Simulation summary

orthorhombic Cs<sub>2</sub>PtBr<sub>3</sub>F<sub>3</sub> in Fmm2
functional: optB88-vdW
cell volume per atom: 27.8 A^3/atom

cubic NiTa<sub>2</sub> in Fm-3m, -1.6% uniaxial deformation along [001]
functional: EAM (force field)
cell volume per atom: 16.7 A^3/atom
experiment: unstrained NiTa2 (I4/mcm): volume = 15.55 Å³/atom (diffraction)

Ga3AlN2As2 in Cmm2, +2% biaxial strain in the (001) plane, other dimensions held
functional: PBE+D3
density of states within about 0.2 eV of the Fermi energy: 0.123 states/eV per atom
strain energy E<sub>s</sub>: 8.214 meV atom⁻¹
average in-plane stress (tensile positive): 4.080 GPa

tetragonal PbTi<sub>2</sub>SnO<sub>6</sub> in P4/mmm, pressure: 6 GPa
functional: GGA-PBE
lattice parameter a: 3.916 angstrom
lattice constant c: 7.830 angstrom
D<sub>calc</sub>: 7.160 g cm⁻³
average nearest-neighbor distance: 2.116 angstrom
minimum first-shell coordination distance d<sub>min</sub> of Sn: 2.755 angstrom
longest center-to-vertex distance in the Sn coordination polyhedron: 2.769 angstrom

cubic Mg<sub>2</sub>AuAg in Fm-3m, (111) plane strained biaxially by +1.5%
functional: revPBE
cell volume per atom: 19.1 A^3/atom

h-BN in P63/mmc, +1.6% uniaxial strain along [1-100]
functional: GFN1-xTB (tight binding)
remark: doubtful
direction-averaged hole mass m<sub>h</sub> (harmonic mean): 1.265 m₀

rhombohedral Fe<sub>2</sub>CoMn in R3m, (0001) plane strained biaxially by -1%
functional: MEAM (force field)
strain energy E<sub>s</sub>: 2.274 meV atom⁻¹
average in-plane stress (tensile positive): -3.171 GPa

ScIn3O6 in R3
functional: mBJ
theoretical bandgap energy: 4.04 eV

cubic MnTe in Fm-3m, (111) plane strained biaxially by +0.5%
functional: HSE
remark: not the ground state; doubtful: the k-mesh, or the interpolation on it, may be too coarse
total magnetic moment per atom: 2.48 μ_B/atom

fluorite-type ScH2 in Fm-3m, +2% biaxial strain in the (001) plane
functional: PET-OMAD-S (machine-learned potential)
wavenumber of the lowest-lying optical phonon at the Brillouin zone centre (negative if imaginary): 1011 cm⁻¹

cubic perovskite NaSbO<sub>3</sub>
functional: PW91
remark: doubtful
density of states within about 0.2 eV of the Fermi energy: 0.023 states/eV per atom

GaBNSb in R3m
functional: LDA
density of states within about 0.2 eV of the Fermi energy: 0.121 states/eV per atom

orthorhombic TiRuO<sub>4</sub> in Cmmm, +3.6% shear, axes [001] and [010]
functional: GGA-PBEsol
average nearest-neighbor distance: 1.949 angstrom
minimum first-shell coordination distance d<sub>min</sub> of Ti: 1.956 angstrom
longest center-to-vertex distance in the Ti coordination polyhedron: 1.989 angstrom

NbOBrI, two-dimensional crystal
functional: GGA-PBE
lattice parameter a: 3.934 angstrom
unit-cell parameter b: 7.259 angstrom
out-of-plane distance between the outermost atoms: 4.601 angstrom

orthorhombic V<sub>7</sub>Fe<sub>2</sub>Au<sub>2</sub>Ga in Pmmm
functional: GGA-PBE
largest single-site spin moment (m<sub>max</sub>): 1.970 μB

pyrite-type RuTe<sub>2</sub>
functional: GGA-PBEsol
D<sub>calc</sub>: 9.127 g cm⁻³
average nearest-neighbor distance: 2.638 angstrom
lattice parameter a: 6.377 angstrom
avg. NN distance at the Te site (4 neighbors): 2.686 angstrom
experiment: density = 9.066 g/cm³ (pyrite), a = 6.36 Å (C2 (pyrite type))

tetragonal Ca<sub>5</sub>OSe<sub>4</sub> in I4/mmm, pressure: 8 GPa
functional: PET-OMat-S+D3(BJ) (machine-learned potential)
cell volume per atom: 20.8 A^3/atom

double perovskite Na<sub>2</sub>LiAlH<sub>6</sub>, [110] axis strained by +2%, remaining dimensions unchanged
functional: GGA-PBEsol
remark: doubtful
direction-averaged hole mass m<sub>h</sub> (harmonic mean): 0.602 m₀

orthorhombic LuIn<sub>2</sub>N<sub>3</sub> in Immm
functional: MACE-MPA-0 (machine-learned potential)
G<sub>H</sub>: 100.4 GPa
Young's modulus E in the Hill approximation: 250.9 GPa
VRH Poisson's ratio: 0.250
polycrystalline longitudinal elastic wave velocity v<sub>l</sub>: 5.620 km/s
isotropic aggregate V<sub>S</sub>: 3.245 km/s
θ<sub>D</sub> from the mean sound velocity: 456.5 K

CoPt2Si6 in P-3m1
functional: revPBE
density of states within about 0.2 eV of the Fermi energy: 0.177 states/eV per atom

trigonal Ti<sub>2</sub>NbCN<sub>2</sub> in P-3m1, (0001) plane strained biaxially by -3%
functional: GGA-PBEsol
(0001) out-of-plane strain: 2.646 %

WNb6 in Fmmm, +1.2% uniaxial strain along [100]
functional: GGA-PBEsol
theoretical bandgap energy: 0.00 eV

NbWCN in Pmm2
functional: GGA-PBE
theoretical bandgap energy: 0.00 eV

Ti6AlSiC4 in P-6m2
functional: MACE-MPA-0 (machine-learned potential)
cell volume per atom: 12.4 A^3/atom